DFT results

With MACE-MPA-0 (machine-learned potential), we obtain for WMo6C7 (P-6m2) (+0.8% biaxial strain in the (11-20) plane) a mean atomic volume of 10 Å3/atom. Calculations on Ta5N6 (P63/mcm, hexagonal) (under uniaxial strain of +1% in the [11-20] direction) with PET-OMAD-S (machine-learned potential) yield a mean atomic volume of 11 Å3/atom. In experiments on unstrained Ta5N6 (P63/mcm), the volume is 10.92 Å³/atom (diffraction). Calculations on HgZnTe2 (P3m1, trigonal) with Stillinger-Weber (force field) yield a mean atomic volume of 31 Å3/atom. With PET-MAD-S 1.6 (machine-learned potential), we obtain for rock-salt ScN ((001) in-plane biaxial strain of +1.6%) a mean atomic volume of 12 Å3/atom. In the lab, unstrained ScN (Fm-3m) shows a volume of 11.39 Å³/atom (diffraction). With PET-MAD-S 1.6 (machine-learned potential), we obtain for Ga2NAs (P3m1) a mean atomic volume of 17 Å3/atom. Calculations on Ba2HfZrO6 (P4/mmm, tetragonal) with PBEsol yield a mean atomic volume of 14 Å3/atom. With PBEsol, we obtain for cubic BaZrO3 a mean atomic volume of 15 Å3/atom. When it is measured, the volume is 14.73 Å³/atom (diffraction). Calculations on In2PAs (P-4m2) (-1% biaxial strain in the (100) plane) with PET-OMat-S (machine-learned potential) yield a mean atomic volume of 28 Å3/atom. With rSCAN, we obtain for WGe (P-6m2, hexagonal) a mean atomic volume of 16 Å3/atom. With PBEsol, we obtain for Co2Pd2Ni (R3m, rhombohedral) a mean atomic volume of 12 Å3/atom. With PBEsol, we obtain for TiMoN2 (P-6, hexagonal) ((0001) in-plane biaxial strain of +4.5%) a mean atomic volume of 11 Å3/atom. Calculations on Ir with LDA yield a mean atomic volume of 14 Å3/atom. Experimentally, it has a volume of 14.15 Å³/atom (diffraction). With PBEsol, we obtain for HfTiO4 (C2/m) (-1.6% biaxial strain in the (001) plane) a mean atomic volume of 12 Å3/atom. With MACE-MPA-0 (machine-learned potential), we obtain for cubic Na3SbSe4 (I-43m) (+2% biaxial strain in the (001) plane) a mean atomic volume of 28 Å3/atom. Measurements on unstrained Na3SbSe4 (I-43m) find a volume of 26.38 Å³/atom (diffraction). Calculations on Zn2SiO4 phase II (under uniaxial strain of +3.6% in the [001] direction) with PBE yield a mean atomic volume of 12 Å3/atom. Experimentally, unstrained Zn2SiO4 (R-3) has a volume of 12.42 Å³/atom (diffraction). Calculations on Sc3CoC4 (Immm, orthorhombic) with PBEsol yield a mean atomic volume of 11 Å3/atom. When Sc3CoC4 (Immm) is measured, the volume is 11.11 Å³/atom (293 K, diffraction).